Simulation summary

When Co2GaAl in P4/mmm is calculated with optB88-vdW (remark: without LO-TO splitting), the top zone-centre optical mode is 342 cm-1.
We ran GFN1-xTB (tight binding) on PbSi₅N₈ in Pm (remark: without LO-TO splitting) and found that its top zone-centre optical mode is 969 cm-1.
We ran PBEsol on ordered Ta₀.₅Nb₀.₅Sb in Pc (remark: without LO-TO splitting) and found that its top zone-centre optical mode is 255 cm-1.
We ran SevenNet-0 (machine-learned potential) on InGa₂AlSb₄ in R3m (remark: without LO-TO splitting) and found that its top zone-centre optical mode is 273 cm-1.
When LaAuAl₃ in I4mm (P = 3 GPa) is calculated with MACE-MPA-0 (machine-learned potential) (remark: without LO-TO splitting), the top zone-centre optical mode is 351 cm-1.
We ran PET-OMat-S+D3(BJ) (machine-learned potential) on GaSc₅N₆ in P-6m2 (remark: without LO-TO splitting) and found that its top zone-centre optical mode is 674 cm-1.
When PbGa₂ZrO₆ in R32 is calculated with MACE-MPA-0 (machine-learned potential) (remark: without LO-TO splitting), the top zone-centre optical mode is 674 cm-1.
We ran PBEsol on YLuO₃ in R3c (remark: without LO-TO splitting) and found that its top zone-centre optical mode is 597 cm-1.
We ran PBE on wurtzite CdSe (+3% [0001] uniaxial strain) (remark: without LO-TO splitting) and found that its top zone-centre optical mode is 166 cm-1.
When ordered InSe₀.₅S₀.₅ in P6₃mc is calculated with PBEsol+D3 (remark: without LO-TO splitting), the top zone-centre optical mode is 281 cm-1.
When AuZn2 in I4/mmm (+0.75% uniaxial strain along [110]) is calculated with PBEsol (remark: without LO-TO splitting), the top zone-centre optical mode is 178 cm-1.
When La₂MnFeO₆ in R-3 is calculated with PET-OMat-S (machine-learned potential) (remark: not the ground state; without LO-TO splitting), the top zone-centre optical mode is 565 cm-1.
We ran PET-OMat-S (machine-learned potential) on Co₂PdNiGe₄ in Pm (remark: without LO-TO splitting) and found that its top zone-centre optical mode is 286 cm-1.
When ZrSi3O8 in Fmm2 is calculated with PBEsol (remark: without LO-TO splitting), the top zone-centre optical mode is 1178 cm-1.
We ran SevenNet-l3i5 (machine-learned potential) on ordered RuGe₀.₅Si₀.₅ in P2₁ (remark: without LO-TO splitting) and found that its top zone-centre optical mode is 408 cm-1.
When Mg₂CdZnO₄ in P4/mmm ((100) biaxial strain, ε = -1.5%) is calculated with PBE (remark: without LO-TO splitting), the top zone-centre optical mode is 581 cm-1.
We ran PBE on ordered Si₀.₅Sn₀.₅ in R-3m (remark: without LO-TO splitting) and found that its top zone-centre optical mode is 433 cm-1.
When spinel Y₂CdS₄ in Fd-3m (P = 1 GPa) is calculated with PBEsol (remark: without LO-TO splitting), the top zone-centre optical mode is 340 cm-1.
When TiPtS2Se2 in Pm is calculated with PBE+D3(BJ) (remark: without LO-TO splitting), the top zone-centre optical mode is 373 cm-1.
When AuBiAsCl in R3m is calculated with MACE-MPA-0 (machine-learned potential) (remark: doubtful: it relaxed to a cell whose proportions differ from the given one's by over 8%; without LO-TO splitting), the top zone-centre optical mode is 192 cm-1.
We ran MACE-MPA-0 (machine-learned potential) on CaPbPt₆O₈ in Pm-3 (remark: without LO-TO splitting) and found that its top zone-centre optical mode is 497 cm-1.
When NbZr₂SiO₈ in P-4m2 is calculated with MACE-MPA-0 (machine-learned potential) (remark: without LO-TO splitting), the top zone-centre optical mode is 713 cm-1.
When ordered Si₀.₃₇₅Ge₀.₆₂₅ in P-43m ((001) biaxial strain, ε = +1%) is calculated with LDA (remark: without LO-TO splitting), the top zone-centre optical mode is 405 cm-1.
We ran PBE on Mg₃PbS₄ in Pm-3m (remark: without LO-TO splitting) and found that its top zone-centre optical mode is 251 cm-1.
When Sr₄N₂O in I4/mmm is calculated with MACE-MPA-0 (machine-learned potential) (remark: without LO-TO splitting), the top zone-centre optical mode is 436 cm-1.
We ran MACE-MPA-0+D3(BJ) (machine-learned potential) on AlB₃N₄ in Pmm2 (P = 1.5 GPa) (remark: without LO-TO splitting) and found that its top zone-centre optical mode is 1480 cm-1.
When NiAs-type NiTe in P63/mmc (+1% biaxial strain in the (0001) plane, other dimensions held) is calculated with r2SCAN (remark: without LO-TO splitting), the top zone-centre optical mode is 188 cm-1.
When quartz (SiO₂) in P3₂21 (P = 3 GPa) is calculated with r2SCAN (remark: without LO-TO splitting), the top zone-centre optical mode is 1157 cm-1. In the lab, SiO2 (P3221) at ambient pressure shows a highest zone-centre phonon of 1157 cm⁻¹ (1.5 K, infrared reflectivity fit).
When LaYAl₂O₆ in R32 is calculated with PBE (remark: without LO-TO splitting), the top zone-centre optical mode is 729 cm-1.
We ran PET-OMat-S (machine-learned potential) on Cr3CN2 in Immm (remark: without LO-TO splitting) and found that its top zone-centre optical mode is 622 cm-1.
We ran MACE-MPA-0 (machine-learned potential) on Sr2NbSnO6 in I4/m (remark: without LO-TO splitting) and found that its top zone-centre optical mode is 522 cm-1.
When Ba₂ZrTiO₆ in P4mm ((001) biaxial strain, ε = +3%) is calculated with PBEsol (remark: without LO-TO splitting), the top zone-centre optical mode is 665 cm-1.